Calculations on MgGeO2 (space group P4mm) with LAK yield a computed smallest direct gap of 2.471 eV.
Calculations on Ta2O5 (space group Cmmm) (+1.6% biaxial strain in the (001) plane) with HSE06@PBE yield a computed smallest direct gap of 4.602 eV. As measured, unstrained Ta2O5 (Amm2) has a band gap of 4.0 eV (powder, diffuse reflectance).
Calculations on LuMg8Rb2Sb8Y (space group C2/m) (-1% biaxial strain in the (001) plane) with r²SCAN0 yield a computed smallest direct gap of 1.913 eV.
With PBE, we obtain for Sr6GaN5 (space group P63/mcm) a computed smallest direct gap of 0.263 eV.
Calculations on anatase TiO2 (space group I41/amd) with vdW-DF yield a computed smallest direct gap of 2.355 eV. Experimentally, TiO2 (I41/amd) has a smallest direct gap of 3.5 eV (anatase).
With r2SCAN, we obtain for O7Sc2Ti2 (space group C2/m) (+1.5% biaxial strain in the (010) plane) a computed smallest direct gap of 4.301 eV.
With PBE0@PBE, we obtain for CdO2Sn (space group Cm) (on the lattice of SnGeO2) a computed smallest direct gap of 3.088 eV.
With PBEsol, we obtain for CaGe2O5 (space group P-1) (+3% uniaxial strain along [010]) a computed smallest direct gap of 2.289 eV.